* Zn4S3O (space group P3m1): MACE-MPA-0 (machine-learned potential) ΔH_f -0.91 eV per atom
* orthorhombic ZrSc₃B₂C₄ (space group Amm2): LDA average DOS within approximately ±0.4 eV of the Fermi level 0.311 states/eV per atom
* 4H-gallium selenide, atomically thin sheet, 4 layers: HSE06@PBE calculated direct gap E_g,dir 1.815 eV; vs experiment: GaSe (P63mc): band gap = 3.0 eV (film, 2 layers, 77 K, scanning tunnelling spectroscopy)
* Hf2ZrS2Se4 (space group Cm): PBE+D3(BJ) (remark: doubtful) electron band mass 0.43 mₑ
* B20 iron monosilicide: PBEsol average volume per atom 10.8 A^3/atom
* trigonal ordered GaSb₀.₂₅As₀.₇₅ (space group P3m1): PBEsol0 calculated largest eigenvalue gap in the neighborhood of the Fermi level 0.861 eV, calculated gap between the highest occupied and lowest unoccupied levels 0.861 eV; vs experiment: GaSb0.25As0.75 (alloy, F-43m): band gap = 1.08 eV (film, 300 K, photoemission)
* TaPtS₄, atomically thin sheet: PBE (remark: doubtful) average DOS within approximately ±0.4 eV of the Fermi level 0.458 states/eV per atom
* wurtzite InN (space group P63mc), (10-10) surface, 12.3 Å film: PBE (remark: doubtful: it includes the strain energy of another functional's geometry) surface formation energy 1.25 J m⁻²
* monoclinic ordered Sc₀.₅Ga₀.₅YN₂ (space group Pm): HSEsol calculated energy gap 2.66 eV
* orthorhombic ordered Sn₀.₅Ge₀.₅Se₀.₅Te₀.₅ (space group Pmc2₁), atomically thin sheet, 1 layer: rev-vdW-DF2 (remark: doubtful) ionization potential 4.35 eV
* monoclinic Zr₄Nb₂CN₅ (space group P2/m), close pair: LDA (VWN) average DOS within approximately ±0.4 eV of the Fermi level 0.346 states/eV per atom
* (0001)-oriented beta-tin nitride surface, 8.6 Å film: r2SCAN CBM depth below vacuum 5.61 eV
* indium, slab cut parallel to the (100) plane, about 8 Å thick, with Ag for the outermost In: PBEsol (remark: doubtful) average DOS within approximately ±0.2 eV of the Fermi level 0.500 states/eV per atom
* PdSeS (space group P21/c): MACE-MPA-0 (machine-learned potential) (remark: doubtful: it relaxed to a cell whose proportions differ from the given one's by over 8%) average volume per atom 23.4 A^3/atom
* (11-20)-oriented trigonal WSiC₂ surface (space group P3m1), 7.7 Å film: PBEsol vacuum work function 4.64 eV
* theta-aluminum oxide, neutral missing oxygen atom (VO) (site 2 of 3), 30-atom cell: HSE06@PBE calculated largest eigenvalue gap in the neighborhood of the Fermi level 4.622 eV, calculated gap between the highest occupied and lowest unoccupied levels 4.622 eV; vs experiment: undoped Al2O3 (θ, C2/m): band gap = 7.4 eV